{"compound": "hexagonal Y₃Cu₄Si₂", "space_group": "P6̄2m", "method": "DFT-r2SCAN", "volume [Å³/atom]": 17.9}
{"compound": "orthorhombic Sc₅ZrPt₆", "space_group": "Immm", "method": "DFT-r2SCAN", "volume [Å³/atom]": 17.9}
{"compound": "tetragonal BaScSi", "space_group": "P4/nmm", "method": "DFT-r2SCAN", "volume [Å³/atom]": 29.3}
{"compound": "monoclinic Cs₃SmP₂S₈", "space_group": "P2₁/c", "method": "r2SCAN+rVV10", "volume [Å³/atom]": 28.4}
{"compound": "tetragonal Zr₂Pd₂Zn", "space_group": "P4/mbm", "method": "DFT-r2SCAN", "volume [Å³/atom]": 18.4}
{"compound": "tetragonal Ba₂AgSn₇", "space_group": "P4̄m2", "method": "DFT-r2SCAN", "volume [Å³/atom]": 31.4}
{"compound": "monoclinic Ca₂LaNbO₆", "space_group": "Pc", "method": "DFT-r2SCAN", "volume [Å³/atom]": 13.6}
{"compound": "A15 Nb₃Rh", "method": "DFT-r2SCAN", "volume [Å³/atom]": 17.1, "measured": "volume = 16.73 Å³/atom (diffraction)"}
{"compound": "rhombohedral CsBiMn₂I₈", "space_group": "R3̄", "method": "r2SCAN+U+rVV10", "volume [Å³/atom]": 42.0}
{"compound": "rhombohedral Ag₃TaSe₃S", "space_group": "R3m", "method": "r2SCAN+rVV10", "volume [Å³/atom]": 28.5}
{"compound": "rhombohedral Ba₂AlTaS₆", "space_group": "R3̄m", "method": "DFT-r2SCAN", "volume [Å³/atom]": 23.1}
{"compound": "monoclinic Cs₃Sr₂PuO₆", "space_group": "C2/m", "method": "r2SCAN+U", "volume [Å³/atom]": 20.1}
{"compound": "tetragonal NiPd₆Sn", "space_group": "P4/mmm", "method": "DFT-r2SCAN", "volume [Å³/atom]": 15.1}
{"compound": "tetragonal ZrNi₁₅Sb₄", "space_group": "P4/mmm", "method": "DFT-r2SCAN", "volume [Å³/atom]": 12.6}
{"compound": "triclinic KGe₂VCl₈", "space_group": "P1̄", "method": "r2SCAN+U+rVV10", "volume [Å³/atom]": 25.4}
{"compound": "monoclinic Sr₃Mg₂Zn₄", "space_group": "C2/m", "method": "DFT-r2SCAN", "volume [Å³/atom]": 27.2}
{"compound": "tetragonal Ba₂InPuO₆", "space_group": "I4/m", "method": "r2SCAN+U", "volume [Å³/atom]": 15.6}
{"compound": "Nd2PmIn3Te6", "space_group": "C2/m", "method": "r2SCAN+rVV10", "volume [Å³/atom]": 34.7}
{"compound": "monoclinic C₆H₁₀O₅", "space_group": "P2₁", "method": "r2SCAN+rVV10", "volume [Å³/atom]": 8.0}
{"compound": "Co3Cr(PO4)4", "space_group": "Pm", "method": "r2SCAN+U", "volume [Å³/atom]": 11.0}
{"compound": "monoclinic Na₃SmTm₂Se₆", "space_group": "C2/m", "method": "r2SCAN+rVV10", "volume [Å³/atom]": 24.9}
{"compound": "monoclinic TiVSe₄", "space_group": "C2/m", "method": "r2SCAN+rVV10", "volume [Å³/atom]": 21.2}
{"compound": "triclinic MgH₂P₂O₆·4H₂O", "space_group": "P1̄", "method": "r2SCAN+rVV10", "volume [Å³/atom]": 9.0, "measured": "volume = 9.35 Å³/atom (223 K, diffraction)"}
{"compound": "tetragonal SrCu₃O₄", "space_group": "P4/mmm", "method": "DFT-r2SCAN", "volume [Å³/atom]": 13.3}
{"compound": "triclinic C₁₈H₁₂MnN₂O₄", "space_group": "P1̄", "method": "r2SCAN+rVV10", "volume [Å³/atom]": 10.6}
{"compound": "triclinic La₁₀C₄I₁₅", "space_group": "P1̄", "method": "r2SCAN+rVV10", "volume [Å³/atom]": 35.6}
{"compound": "rhombohedral Ce₆AmO₁₂", "space_group": "R3̄", "method": "r2SCAN+U", "volume [Å³/atom]": 15.5}
{"compound": "orthorhombic La₆Ag₅Ga", "space_group": "Immm", "method": "DFT-r2SCAN", "volume [Å³/atom]": 27.7}
{"compound": "hexagonal Rb₃OI", "space_group": "P6₃/mmc", "method": "r2SCAN+rVV10", "volume [Å³/atom]": 34.2}
{"compound": "tetragonal Li₂LaAlO₄", "space_group": "I4̄2m", "method": "DFT-r2SCAN", "volume [Å³/atom]": 11.2}
{"compound": "NbPd9In2", "space_group": "P4/mmm", "method": "DFT-r2SCAN", "volume [Å³/atom]": 15.7}
{"compound": "rhombohedral PdAlO₂", "space_group": "R3̄m", "method": "DFT-r2SCAN", "volume [Å³/atom]": 10.4}